First-principles data

Crystal; Space group; Case; Theory; Calculated electronic band gap [eV]; observed
chalcopyrite zinc germanium diarsenide; -; -; HSE06; 0.97; band gap = 1.15 eV (chalcopyrite, at Γ)
TiTa2Ru3; P4/mmm; -; r²SCAN; 0.00; -
KScO2 (potassium scandium oxide); P6_3/mmc; -; HISS+SOC; 6.34; -
Mo3ZrCN3; P3m1; lattice parameters set to TiMo3CN3 values; HSE06; 0.00; -
FrAgCu2Se2 (francium silver copper selenide); C2/m; (010) plane strained biaxially by +2%; DD-PBE0; 3.04; -
WVTiC3 (tungsten vanadium titanium carbide); P-6; -; r²SCAN; 0.00; -
La-Ag-Al compound LaAg2Al3; P6/mmm; -; HSE12s; 0.00; -
RbK2LaCl6 (rubidium potassium lanthanum chloride); R3; under uniaxial strain of +4.5% in the [0001] direction; r²SCAN; 5.28; -
ClF; P21/c; at 1.5 GPa; HSE06+D3; 4.11; -
CuCd2GaSe4; I-4; on the lattice of CuCd2GaS4; PBEsol; 0.57; -
Zr-Fe-Au compound ZrFe4Au; F-43m; (001) plane strained biaxially by -0.5%; HSE06; 0.00; -
ordered Cs0.4Na0.6H; C2/m; -; DD-r²SCANH; 5.34; -
PtGeS; Pca2_1; -; GW (G0W0 from HSE06); 1.74; -
ordered In0.5Ga0.5YN2; R3m; -; TASK; 1.69; -
Nb4Ta2AsP5; Cm; -; AM05; 0.00; -
Sn2Pb3S2Se3; R3m; -; HSE06; 0.35; -
Ga2O3 (gallia); P6_3/mmc; -; HSE06; 3.94; Ga2O3 (C2/m): band gap = 4.8 eV (approximate)
Ti2TaVC4; R-3m; -; r²SCAN; 0.00; -
CF5NS2; P-1; -; OFR2; 3.24; -
MnAg2GeS4; I-4; -; PBEsol+DMFT; 1.62; -
ordered Mg0.25Cd0.75S0.75Se0.25; P3m1; +2.4% biaxial strain in (0001), no Poisson relaxation; r²SCAN; 1.51; -
As2Sb2S3; R-3m; -; HSE06+D3(BJ); 0.00; -
AlGa2N2P; Imm2; (100) plane strained biaxially by +0.5%; HSE06; 0.98; -
SrRuCdH6 (strontium ruthenium cadmium hydride); Cm; -; MS2; 2.77; -
InLiNa2Br4Cl2; P1; -; r²SCAN; 3.58; -
KAsF4; C2; (001) plane strained biaxially by +0.75%; HSE06; 6.29; -
WHfNbO6; P312; on the lattice of WHfTiO6; PBEsol+SOC; 0.00; -
RbClF; I4/mmm; -; DD-r²SCANH; 6.91; -
RbPS2; Cc; -; r²SCAN; 2.05; -
NaKTeBr2Cl4; C2; -; DD-r²SCANH; 4.65; -
GdAlO3 (gadolinium orthoaluminate); R-3c; -; LDA+U; 4.73; GdAlO3 (Pnma): optical gap = 7.08 eV (host exciton energy)
hexagonal GST147; -; under uniaxial strain of +1.5% in the [11-20] direction; LDA; 0.17; GeSb4Te7 (amorphous): optical gap = 0.5 eV (film, optical transmission)